crystal	symmetry	system	method	remark	result	measured
B2 CoFe	Pm-3m	+1.6% uniaxial strain along [001]	MEAM (force field)	-	strain energy 0.731 meV/atom; stress along the uniaxial loading direction (positive for tension) 1.224 GPa	-
cubic LuH2	-	-0.75% equibiaxial strain in (110)	DFT-LDA	-	volume per atom 9.8 Å^3/atom	unstrained LuH2 (Fm-3m): volume = 10.62 Å³/atom (diffraction)
BiSbS3	P21/m	-	PET-OMAD-S+D3(BJ) (machine-learned potential)	-	bulk modulus B 42 GPa	-
Cu2CaSrSe4	P4/mmm	-	SevenNet-l3i5 (machine-learned potential)	-	ΔE_f -0.94 eV per atom	-
Cd2AsCl	P3m1	+2.4% biaxial strain in the (0001) plane, other dimensions held	GGA-PBE	doubtful	strain energy 8.454 meV/atom	-
MgZnSn4O10	Amm2	+2% biaxial strain in the (001) plane, other dimensions held	rigid-ion Morse (force field)	-	strain energy 11.35 meV/atom; average in-plane stress (tensile positive) 6.666 GPa	-
Zn2SnGeO6	R3	-	DFT-LDA	-	theoretical direct gap E_g,dir 1.001 eV	-
ZnMg3O4	R3m	+2% equibiaxial strain in (0001)	MACE-MPA-0 (machine-learned potential)	-	volume per atom 10.2 Å^3/atom	-
FeCo2Pt3Ni2	P4mm	-	RPBE	-	ΔE_f -0.08 eV per atom	-
HfS2	I-42d	-	DFT-LDA	-	volume per atom 25.4 Å^3/atom	-
antiperovskite Ca3NSb	-	-	MACE-MPA-0 (machine-learned potential)	-	Voigt–Reuss–Hill shear modulus 44.26 GPa; VRH Young's modulus 106.3 GPa; C11 112.4 GPa; C12 32.83 GPa; C44 47.54 GPa; VRH Poisson's ratio 0.201	-
PbFCl-type CaFCl	-	constrained to the SrFCl lattice	SevenNet-l3i5 (machine-learned potential)	-	C11 49.11 GPa; C12 10.36 GPa; C13 11.76 GPa; C33 -19.03 GPa; C44 3.14 GPa	-
β-Si3N4	P63/m	+1% equibiaxial strain in (0001)	GGA-PBEsol	-	m_h* (harmonic average over directions) 1.066 mₑ; strain energy 3.452 meV/atom; average in-plane stress (tensile positive) 5.411 GPa	-
Te-I	-	-2% equibiaxial strain in (0001)	GGA-PBE	-	volume per atom 34.1 Å^3/atom	unstrained Te (P3121): volume = 33.94 Å³/atom (diffraction)
SiGe	Amm2	+1.2% equibiaxial strain in (100)	PET-MAD-S 1.6 (machine-learned potential)	-	wavenumber of the lowest-lying optical phonon at the Brillouin zone centre (negative if imaginary) 79.61 cm⁻¹	-
rutile TiO2	P42/mnm	-0.75% equibiaxial strain in (001)	GGA-PBEsol	-	volume per atom 10.3 Å^3/atom	unstrained TiO2 (P42/mnm): volume = 10.41 Å³/atom (diffraction)